{"formula": "ordered In0.5Ga0.25Al0.25Sb", "sg": "Cm", "case": "(0 1 0) surface plane, film thickness 4.5 Å", "xc": "DFT-PBE", "VBM depth below vacuum [eV]": 4.89}
{"formula": "CoIrCl6", "sg": "C2", "case": "sheet, 2 layers", "xc": "rev-vdW-DF2", "VBM depth below vacuum [eV]": 6.43}
{"formula": "AlN", "case": "(001) film, about 8 Å thick", "xc": "DFT-r2SCAN", "VBM depth below vacuum [eV]": 4.96}
{"formula": "ordered AlP0.25As0.25Sb0.5", "sg": "Cm", "case": "(0 1 0) surface plane, film thickness 10.4 Å", "xc": "DFT-HSE06", "VBM depth below vacuum [eV]": 5.40}
{"formula": "CuSiO3", "sg": "Pmma", "case": "sheet, 1 layer", "xc": "DFT (LDA)", "remark": "not the ground state", "VBM depth below vacuum [eV]": 7.19}
{"formula": "rutile titanium dioxide", "case": "(0 0 1) surface plane, film thickness 4.4 Å", "xc": "DFT-PBE", "VBM depth below vacuum [eV]": 5.35, "experiment": "ionisation energy 7.57 eV (single crystal, (001) face, UPS work function plus XPS valence-band edge)"}
{"formula": "BaSeO3", "sg": "P21/m", "case": "(100) surface, 8.9 Å film", "xc": "DFT-r2SCAN", "VBM depth below vacuum [eV]": 5.21}
{"formula": "lanthanum aluminate", "sg": "I4/mcm", "case": "(1 0 0) surface plane, film thickness 10.8 Å", "xc": "WC", "VBM depth below vacuum [eV]": 6.12}
{"formula": "alpha-quartz silica", "sg": "P3221", "case": "(0001) surface plane, film thickness 5.5 Å", "xc": "PBE+D3", "VBM depth below vacuum [eV]": 8.23, "experiment": "SiO2 (amorphous): ionisation energy 9.4 eV"}
{"formula": "Al2 B1 In1 Sb4", "sg": "R3m", "case": "(11-20) surface plane, film thickness 4.2 Å", "xc": "DFT-PBE", "VBM depth below vacuum [eV]": 4.97}
{"formula": "InGaO3", "case": "(100) film, about 13 Å thick (on the ordered crystal's own axes), with Gd for the outermost In", "xc": "DFT-PBEsol", "VBM depth below vacuum [eV]": 5.89}
{"formula": "wurtzite ZnSe", "sg": "P63mc", "case": "(10-10) surface, 6.9 Å film", "xc": "DFT-PBEsol", "VBM depth below vacuum [eV]": 5.68, "experiment": "ZnSe (phase not stated): ionisation energy 6.82 eV (photothreshold)"}
{"formula": "ferroelectric sodium nitrite", "case": "(0 1 0) surface plane, film thickness 10.8 Å", "xc": "DFT-r2SCAN", "VBM depth below vacuum [eV]": 6.60}
{"formula": "ordered ZnS0.6Se0.2Te0.2", "sg": "Imm2", "case": "(1 0 0) surface plane, film thickness 5.9 Å", "xc": "DFT-HSE06", "VBM depth below vacuum [eV]": 5.62}
{"formula": "WMoSeSTe2", "case": "sheet", "xc": "DFT-PBE", "remark": "doubtful", "VBM depth below vacuum [eV]": 5.58}
{"formula": "ordered In0.5Ga0.5Bi", "sg": "P3m1", "case": "(11-20) surface plane, film thickness 9.2 Å", "xc": "DFT-PBE", "VBM depth below vacuum [eV]": 4.13}